{"formula": "La2O2Te", "sg": "I4/mmm", "case": "+3% biaxial strain in the (001) plane", "xc": "HSE06@PBE", "computed energy band gap [eV]": 2.98}
{"formula": "Nb", "sg": "Im-3m", "xc": "DFT-PBEsol", "bulk elastic modulus [GPa]": 184, "lab value": "bulk modulus 170 GPa"}